Computed values

CoTa₂ in I4/mcm
functional: HSE12+SOC
volume: 15 A^3/atom
lab value: volume = 15.49 Å³/atom (diffraction)

Bi₁₀Te₃ in R3̄m
functional: rev-vdW-DF2
volume: 35 A^3/atom

B₄Mn in Pnnm, [100] axis strained uniaxially by +1.5%
functional: r2SCAN
average DOS within approximately ±0.2 eV of the Fermi level: 0.118 states/eV per atom
near-E_F spin polarization: -19.61 %
max. atomic spin moment m_s: 0.706 Bohr magnetons
total energy per atom referenced to zero strain: 2.517 meV/atom
σ (uniaxial, tension positive): 7.606 GPa

SrSn3Ti4O12 in Amm2
functional: r2SCAN
remark: doubtful
electron effective mass m*: 1.31 m_e

BrKO₃ in P2₁/m
functional: SevenNet-0 (machine-learned potential)
volume: 20 A^3/atom
lab value: BrKO3 (R3m): volume = 16.95 Å³/atom (diffraction)

In₄PSb₃ in I222
functional: PET-OMat-S (machine-learned potential)
lowest optical phonon frequency at Γ (imaginary shown as negative): 18.43 1/cm

F₄MnRb₂ in Fmmm
functional: PBEsol
volume: 18 A^3/atom

CCd₃Mn₉N₂ in P3̄m1
functional: HSE06
magnetic moment: 2.3 μ_B/atom

C₂N₂O in Cmce
functional: HSE06+D3
calculated minimum direct energy gap: 6.542 eV

CoNi₄Pd in C2/m, [100] axis strained uniaxially by -3%
functional: PBEsol
volume: 11 A^3/atom

F₆NiSn₂ in P3̄, magnetic ordering: ferromagnetic
functional: rVV10
formation energy from the elements: -2.2 eV atom⁻¹

Cs₄Sb₃Tl in Pmm2, at the lattice parameters of Cs₄TlBi₃
functional: HSE06
calculated E_gap: 0.0 eV